Computed values

We ran r2SCAN on HfCs2Cl4Br2 [C2/m, monoclinic] (remark: doubtful) and found that its electron effective mass m* is 2.13 m_0. When hexagonal yttrium sesquioxide [P-3m1, trigonal] is calculated with PBEsol, the electron effective mass m* is 0.78 m_0. When RbCrTe2O8 [P-3] is calculated with HSE06, the electron effective mass m* is 0.59 m_0. When brookite titanium(IV) oxide is calculated with LDA, the electron effective mass m* is 1.21 m_0. Experimentally, TiO2 (anatase, I41/amd) has an electron mass of 1 m_e (single crystal). When ScSb2O4Cl [P4/mmm, tetragonal] is calculated with r2SCAN, the electron effective mass m* is 0.28 m_0. We ran HSE06 on B8P6SbAs [Amm2, orthorhombic] (-1.2% axial strain in the [001] direction) and found that its electron effective mass m* is 0.29 m_0. When NiTiGe half-Heusler is calculated with LDA, the electron effective mass m* is 0.87 m_0. When Mg3Sr2BaO6 [C2, monoclinic] ([100]–[010] shear strain: +1.5%) is calculated with HSE12s, the electron effective mass m* is 0.43 m_0. We ran r2SCAN on zinc telluride [R3m, rhombohedral] and found that its electron effective mass m* is 0.11 m_0. When ZnTe (F-43m) is measured, the electron mass is 0.13 m_e. When C6H4Br2O2Se [Pc, monoclinic] is calculated with rVV10 (remark: doubtful), the electron effective mass m* is 0.86 m_0. We ran r2SCAN on copper(I) dicyanamide [Pnma, orthorhombic] (at p = 4 GPa) (remark: doubtful) and found that its electron effective mass m* is 0.67 m_0. We ran HSE06 on Rb3TcO4 [I-42m] and found that its electron effective mass m* is 1.45 m_0. When chalcopyrite CuBSe2 [I-42d] (-4.5% biaxial strain in the (001) plane) is calculated with PBEsol, the electron effective mass m* is 0.41 m_0. We ran LDA on Sn3Cl4Br2 [P-3m1] and found that its electron effective mass m* is 0.60 m_0. When BaLaO6I [P312] is calculated with WC, the electron effective mass m* is 0.69 m_0. We ran r2SCAN on SrZn2O3 [Immm] and found that its electron effective mass m* is 0.30 m_0. We ran r2SCAN on SrSbS4 [P-1] (+3% biaxial strain in the (001) plane, other dimensions held) and found that its electron effective mass m* is 0.58 m_0. We ran r²SCAN+rVV10 on InSc6YN8 [C2/m, monoclinic] and found that its electron effective mass m* is 0.31 m_0. We ran PBEsol on SrSn2NiF8 [P2/m] (on the lattice of SrCo2NiF8) (remark: doubtful) and found that its electron effective mass m* is 2.86 m_0. We ran r²SCAN+rVV10 on Ga3Al3S6TeSe2 [Cm, monoclinic] (+3% equibiaxial strain in (001), other strain components zero) and found that its electron effective mass m* is 0.29 m_0. When PbCdRb2Te4 [I-42m, tetragonal] is calculated with HSE06, the electron effective mass m* is 0.33 m_0. We ran HSE06 on ordered Cs2KSb0.5P0.5 [P-6m2, hexagonal] (+2% axial strain in the [0001] direction) and found that its electron effective mass m* is 0.20 m_0. We ran r²SCAN+D3(BJ)-ATM+SOC on Sn3ZrSSe7 [P3m1, trigonal] and found that its electron effective mass m* is 0.52 m_0. When lead metatantalate [P4/mmm, tetragonal] is calculated with revTPSS (remark: doubtful), the electron effective mass m* is 0.44 m_0.